Simulation summary

## TiRuO3 (R3c, No. 161), at 5 GPa
PET-MAD-S 1.6 (machine-learned potential) results
remark: doubtful: it relaxed to a cell whose proportions differ from the given one's by over 8%
average volume per atom: 10 Å^3/atom

## IrSn4 (Ccce, No. 68)
r²SCAN results
maximum distance from Ir to its first-shell neighbors: 2.764 Å

## Tl2SnSe3 (P-1, No. 2)
PET-OMAD-S (machine-learned potential) results
average volume per atom: 29 Å^3/atom
expt.: Tl2SnSe3 (Pnma): volume = 29.10 Å³/atom (diffraction)

## TiCrBi (P-62m, No. 189)
GGA-PBE results
remark: doubtful
density of states within about 0.2 eV of the Fermi energy: 0.772 states/eV per atom
spin polarization near the Fermi level: 35.21 %
max. atomic spin moment ms: 2.839 Bohr magnetons

## Cd2Zn2S3Se (P3m1, No. 156), +1.5% biaxial strain in the (0001) plane
PET-OMAD-S (machine-learned potential) results
energy relative to the unstrained structure: 3.469 meV per atom
average in-plane stress (tensile positive): 1.605 GPa

## PbSb (P-6m2, No. 187)
LAK results
average volume per atom: 32 Å^3/atom

## TiWN2 (P-6m2, No. 187), -1% biaxial strain in the (0001) plane
GGA-PBE results
average volume per atom: 10 Å^3/atom

## HfZrN2 (P4/mmm)
GGA-PBEsol results
lattice parameter a: 3.199 Å
lattice parameter c: 4.520 Å
mass density: 10.69 g/cc
average distance from each atom to its closest neighbor: 2.260 Å
smallest first-neighbour distance of zirconium: 2.260 Å
maximum distance from Zr to its first-shell neighbors: 2.262 Å

## Zr2SiC3 (Cm, No. 8)
GGA-PBEsol results
first-shell ⟨d⟩ at the Zr site: 2.307 Å

## In2GaAlO6 (Cm, No. 8)
GGA-PBEsol results
heat of formation: -2.0 eV per atom

## Cu2NiSn (Pm, No. 6)
GGA-PBEsol results
density of states within about 0.2 eV of the Fermi energy: 0.445 states/eV per atom

## Sc3CoC4 (Immm), -3% uniaxial strain along [100]
GGA-PBEsol results
density of states within about 0.2 eV of the Fermi energy: 0.389 states/eV per atom
energy relative to the unstrained structure: 8.123 meV per atom
applied uniaxial stress (σ > 0 for tension): -7.782 GPa